| formula | symmetry | case | method | remark | result | lab value |
|---|---|---|---|---|---|---|
| InAlO3 | P63/mmc | (10-10) surface | r²SCAN | - | adsorption energy of NH3 on a metal or metalloid ion -1.21 eV | - |
| Y15Bi16NiO48 | #1 | - | r²SCAN | - | magnetic moment 0.01 μB per atom | - |
| BiSc3Nb4(PO4)8(SO4)4 | P1 | - | r2SCANh | - | computed least direct gap 3.91 eV; computed band gap with spin-orbit coupling 3.88 eV; density 3.13 g/cm³; energy above competing phases 42 meV/atom | - |
| ZrNbC2 | #166 | (10-14) surface plane, sites: 2 | the study of adsorption in the RPA (on RPBE's orbitals and structures) | - | energy of CO on one atom less that at its best other site, in the RPA 0.01 eV | - |
| HfGeSe | #129 | - | r²SCAN | - | bulk modulus 117 GPa | - |
| ErNbSi | #129 | - | r²SCAN | - | density 7.86 g/cm³; energy above competing phases -35 meV/atom; states at Fermi level 0.38 per eV per atom | - |
| pyrochlore indium disilicate | - | - | r²SCAN | - | volume 9.5 Å³ per atom | In2Si2O7 (C2/m): volume = 11.89 Å³/atom (300 K, diffraction) |
| terbium metaborate | #60 | - | r²SCAN | - | density 4.88 g/cm³; energy above competing phases 26 meV/atom | - |
| AgCu2SbTe4 | #121 | - | r²SCAN | - | density 6.09 g/cm³; energy above competing phases 23 meV/atom; cohesive energy 2.87 eV/atom; states at Fermi level 0.13 per eV per atom | - |
| CuPt-ordered GaAs0.5P0.5 | - | - | the study of doping limits (r2SCAN, against HSE06's band edges) | - | n-type doping limit below the conduction-band bottom 0.01 eV; p-type doping limit above the valence-band top -0.80 eV; lower doping limit -0.80 eV | - |
| AgHg2GaS4 | #82 | - | the study of doping limits (r2SCAN, against HSE06's band edges) | - | n-type doping limit below the conduction-band bottom -0.18 eV; p-type doping limit above the valence-band top 0.52 eV | - |
| V6Fe7 | R-3m | (01-18) surface | r²SCAN | - | surface energy 2.57 J/m² | - |
| TaBO4 | I41/amd | - | r2SCAN (on a learned potential's structures, which DFT didn't relax again where its forces were small, with any size correction from that potential's own relaxations) | here with no correction for the supercell's size | migration barrier for O by vacancies in all three directions 2.22 eV | - |
| hafnium orthosilicate | #141 | (100) surface plane, against: Si | HSE06, as a correction to r2SCAN+rVV10 | - | ionisation energy by HSE06 9.12 eV; electron affinity by HSE06 1.84 eV | - |
| Ra2SiS4 | #62 | - | r²SCAN | - | magnetic moment 0.00 μB per atom | - |
| La2MgVO6 | #148 | - | HSE06 | - | computed band gap 2.79 eV | - |
| ordered Mg0.25Hg0.75Te | #121 | - | a fit to the RPA's screening (on r2SCAN's bands) | - | inverse range of the screening 1.11 Å⁻¹ | - |
| Ta8Zn | #139 | (100) surface plane | r2SCAN+rVV10 | - | surface energy 2.89 J/m² | - |
| CuHg2BSe4 | #82 | - | the study of doping limits (r2SCAN, against HSE06's band edges) | - | n-type doping limit below the conduction-band bottom 0.25 eV; p-type doping limit above the valence-band top -0.02 eV | - |
| barium pyrovanadate | #2 | - | r2SCAN+U | - | shear modulus 21 GPa; Young's modulus 56 GPa | - |
| AcAlO3 | #221 | face: (2 1 0) | a search for surface states (r2SCAN) | - | computed part of the gap that surface states fill 0.62 eV; computed reach of filled surface states into the gap 0.15 eV; computed reach of empty surface states into the gap 0.47 eV | - |
| BiZr4Te3 | #187 | - | r2SCAN+rVV10 | - | magnetic moment 0.00 μB per atom | - |
| CaP3 | C2/m | - | HSE06 | - | formation energy -0.69 eV per atom | - |
| Sc5Si2Te2 | #64 | - | r²SCAN | - | bulk modulus 76 GPa | - |